[MACE-MPA-0 (machine-learned potential)] ordered ScTa₀.₅Nb₀.₅O₄ [P2, #3], -1.2% uniaxial strain parallel to [100]: volume per atom = 12.0 Å³ per atom
[PBEsol] ordered Hf₀.₅Ti₀.₅WMo [Imm2, #44]: volume per atom = 17.2 Å³ per atom
[MACE-MPA-0 (machine-learned potential)] Ni3Au [Pm-3m]: volume per atom = 12.7 Å³ per atom
[PBEsol] PdPtSi₂ [Pmn2₁, #31]: volume per atom = 14.7 Å³ per atom
[PBEsol] Ir₃ReRu₄ [P3m1, #156]: volume per atom = 13.8 Å³ per atom
[EAM (force field)] Al₆TaTi [P4/mmm, #123]: volume per atom = 16.8 Å³ per atom
[SevenNet-l3i5 (machine-learned potential)] Ge5Sn [P2/m], +1.2% biaxial strain in the (001) plane: volume per atom = 25.9 Å³ per atom
[PET-OMAD-S (machine-learned potential)] ordered Zr₀.₅Ti₀.₅Si [Pmn2₁, #31], -4.5% uniaxial strain parallel to [010]: volume per atom = 15.6 Å³ per atom
[SevenNet-0 (machine-learned potential)] Ag₂H₆Li [P321, #150] (remark: doubtful: it relaxed to a cell whose proportions differ from the given one's by over 8%): volume per atom = 9.6 Å³ per atom
[LDA] CuGaN₂Rb [P4̄m2, #115]: volume per atom = 16.7 Å³ per atom
[vdW-DF-C09] ordered Sn₀.₅Ge₀.₅S [Pmc2₁, #26]: volume per atom = 22.0 Å³ per atom
[MACE-MPA-0 (machine-learned potential)] orthorhombic tridymite (silica) [C222₁, #20]: volume per atom = 15.8 Å³ per atom; vs experiment: volume = 15.08 Å³/atom (diffraction)
[MACE-MPA-0 (machine-learned potential)] AgCo₂Pd [P6̄m2, #187], +0.8% uniaxial strain parallel to [11̄00]: volume per atom = 14.1 Å³ per atom
[PET-MAD-S 1.6 (machine-learned potential)] ClH₂Na₂Sb [Pm, #6], at a pressure of 4 GPa: volume per atom = 17.8 Å³ per atom
[PBEsol] vanadium dioxide [I4/mmm, #139], +3% uniaxial strain parallel to [001]: volume per atom = 23.1 Å³ per atom; vs experiment: unstrained VO2 (P21/c): volume = 9.79 Å³/atom (diffraction)
[PBEsol] alpha-cesium lead bromide, -1% uniaxial strain parallel to [110]: volume per atom = 40.6 Å³ per atom; vs experiment: unstrained CsPbBr3 (Pm-3m): volume = 40.45 Å³/atom (diffraction)